Task: estimate the PBE0@PBE result for Ga2InN3 (space group Cm).
Answer: calculated smallest valence-to-conduction band gap at the same k-point 2.202 eV

Task: estimate the DFT (PBEsol) result for a two-dimensional structure of In2S3 (diindium trisulfide).
Answer: conduction-band effective mass 0.25 m_0

Task: estimate the DFT (PBE) result for Cu2Zn (space group I4/mmm) (-1% (001) biaxial strain).
Answer: electronic density of states near the Fermi level (within about 0.2 eV) 0.301 states/eV per atom, mean magnitude of the group velocity on the Fermi surface 10.71 10⁵ m/s, strain energy 0.232 meV/atom and mean in-plane normal stress in the tension-positive convention -0.476 GPa

Task: estimate the DFT (PBE) result for hcp lutecium.
Answer: electronic density of states near the Fermi level (within about 0.2 eV) 1.711 states/eV per atom and mean magnitude of the group velocity on the Fermi surface 3.031 10⁵ m/s

Task: estimate the DFT (PBEsol) result for Ag2AuPd (space group Pmm2).
Answer: min. optical phonon freq. at Γ (imag. as negative) 67.18 cm-1

Task: estimate the HSE06 hybrid DFT result for ScN (space group P63mc) (on the lattice of InN).
Answer: calculated smallest valence-to-conduction band gap at the same k-point 4.162 eV
Measurements on unstrained ScN (rock-salt, Fm-3m) find a smallest direct gap of 2.1 eV.

Task: estimate the SevenNet-l3i5 (machine-learned potential) result for Al3Ta2C4 (space group P6_3/mmc).
Answer: heat of formation -0.31 eV per atom

Q: What does MACE-MPA-0 (machine-learned potential) give for Au2PtNi (space group P-6m2)?
A: The bulk modulus is 172 GPa.

Q: What does DFT (PBEsol) give for LiTaO3 (lithium metatantalate) (space group P4/mbm)?
A: The Hill-averaged shear modulus G_H is 106.8 GPa, the VRH Young's modulus is 262.1 GPa and the relative energy vs. the R3c polymorph is 90.55 meV/atom.
In experiments on LiTaO3 (R3c), the Young's modulus is 200 GPa (approximate value). In experiments on LiTaO3 (trigonal, R3c), the shear modulus is 92.02 GPa (298 K, Hill average of measured adiabatic single-crystal elastic constants).

Task: estimate the DFT (PBE) result for a two-dimensional structure of MoS2 (moly disulfide) (remark: doubtful).
Answer: hole effective mass (harmonic mean over directions) 3.061 m_0

Q: What does DFT (PBE) give for NbBi2LiO6 (space group Pm) (+3% biaxial strain parallel to (010), zero out-of-plane strain) (remark: doubtful)?
A: The conduction-band effective mass is 0.89 m_0.

Task: estimate the DFT (PBE) result for ordered Sn0.25Si0.25Ge0.5 (space group Pm) (44% unlike-species pairs, Pm ordering).
Answer: heat of formation 0.08 eV per atom

Task: estimate the DFT-LDA result for AlCNi3 (space group Pm-3m) (-2.25% (001) biaxial strain).
Answer: calculated band gap 0.00 eV

Q: What does PBE+D3 give for Rb4Si2GeCS2 (space group Cm) (+2.4% uniaxial strain along [100])?
A: The conduction-band effective mass is 0.26 m_0.

Q: What does PET-MAD-S 1.6 (machine-learned potential) give for rock-salt InSb (space group Fm-3m) (-0.5% uniaxial strain along [111]) (remark: without LO-TO splitting)?
A: The ω_max(Γ) is 99 cm-1.
When unstrained InSb (zinc blende, F-43m) is measured, the highest zone-centre phonon is 180 cm⁻¹ (Raman spectroscopy).

Task: estimate the PET-MAD-S 1.6 (machine-learned potential) result for Zr2CN (space group Pm).
Answer: heat of formation -1.42 eV per atom

Task: estimate the PET-OMAD-S (machine-learned potential) result for Cd5MgSe3Te3 (space group P3m1) (uniaxial strain ∥ [0001]: +1%).
Answer: mean atomic volume 31.1 Å³/atom

Q: What does PET-OMat-S (machine-learned potential) give for ordered Hf0.8Zr0.2C (space group R-3m) (+2% biaxial strain parallel to (0001), zero out-of-plane strain)?
A: The strain energy is 17.28 meV/atom and the mean in-plane normal stress in the tension-positive convention is 10.58 GPa.

Task: estimate the DFT (PBEsol) result for CsCl-type ZnAu (-2.4% (001) biaxial strain).
Answer: calculated density 14.27 g cm⁻³, average nearest-neighbor distance 2.710 Å, distance from zinc to the closest atom in its first coordination shell 2.710 Å, longest Zn–neighbour distance in the first coordination sphere 2.710 Å and strain component in the direction normal to (001) 4.580 %

Task: estimate the DFT (PBE) result for PtRuGeSi (space group P2_1) (lattice fixed to that of FePtGeSi).
Answer: average nearest-neighbor distance 2.432 Å and mean distance between the ruthenium site and the 4 closest atoms 2.473 Å

Task: estimate the DFT (PBE) result for Ni3AgCu2Sn2 (space group Cmmm).
Answer: mean atomic volume 14.5 Å³/atom

Task: estimate the DFT (PBEsol) result for AlGaIn2N4 (space group P3m1) (30% unlike-species pairs, P3m1 ordering).
Answer: mean atomic volume 13.2 Å³/atom

Q: What does DFT (PBE) give for a two-dimensional structure of ordered Hg0.5Zn0.5Cl2 (uniaxial strain of +1.5% in the sheet plane, transverse to the shortest primitive vector)?
A: The calculated smallest valence-to-conduction band gap at the same k-point is 2.541 eV.

Task: estimate the PET-OMAD-S (machine-learned potential) result for WV2C3 (space group P-62c).
Answer: bulk modulus 309 GPa